DFT-r2SCAN gives Nb3Mo2C (P2_1/m) a volume of 15.3 Å³/atom.

In the lab, LiNbS2 (P63/mmc) shows a volume of 15.49 Å³/atom (diffraction). r2SCANh gives 2H-LiNbS2 a volume of 15.7 Å³/atom.

DFT-r2SCAN gives CsCuMoS4 (I-4) a volume of 27.2 Å³/atom.

r2SCAN+rVV10 gives BeP2 (beryllium diphosphide) (I4_1/amd) a volume of 15.6 Å³/atom.

DFT-HSE06 gives Ba5Re3O11 (Immm) a volume of 14.8 Å³/atom.

DFT-r2SCAN predicts that InTa2N2 (P-3) has a volume of 14.2 Å³/atom.

DFT-r2SCAN predicts that RuCu3Si3 (P-1) has a volume of 12.8 Å³/atom.

DFT-r2SCAN gives MnZrGeN3 (P-1) a volume of 12.6 Å³/atom.

DFT-r2SCAN predicts that AlMo4N5 (I-4) has a volume of 9.8 Å³/atom.

r2SCAN+U gives MgVP2O6N (C2) a volume of 10.5 Å³/atom.

r2SCAN+rVV10 predicts that AgGa2As (Cmc21) has a volume of 20.2 Å³/atom.

DFT-r2SCAN predicts that Fe3SnSi (P-6m2) has a volume of 14.5 Å³/atom.

DFT-r2SCAN gives SrRu2SiBi2 (P1) a volume of 24.1 Å³/atom.

r2SCAN+rVV10 gives K18BiP5 (Cm) a volume of 35.7 Å³/atom.

DFT-r2SCAN gives GeSi2O2 (P2_1) a volume of 16.6 Å³/atom.

DFT-r2SCAN predicts that Cu2SiO5 (P-1) has a volume of 13.1 Å³/atom.

DFT-HSE06 gives LiZn2InTe4 (I-42m) a volume of 30.8 Å³/atom.

r2SCAN+rVV10 predicts that Al2HfS5 (R3m) has a volume of 20.6 Å³/atom.

revTPSS predicts that Fe3Al (triiron aluminide) (Pm-3n) has a volume of 11.7 Å³/atom.

r2SCAN+U+rVV10 predicts that CuCoSc2O5 (P3m1) has a volume of 11.6 Å³/atom.

DFT-r2SCAN gives WNi3 (Pmmn) (NSP calculation) a volume of 11.6 Å³/atom.

DFT-r2SCAN gives NiCu (P-6m2) a volume of 10.9 Å³/atom.

r2SCAN+rVV10 gives Co2GeTe5 (P2/m) a volume of 24.2 Å³/atom.

DFT-r2SCAN gives YZrIrO6 (P321) a volume of 12.7 Å³/atom.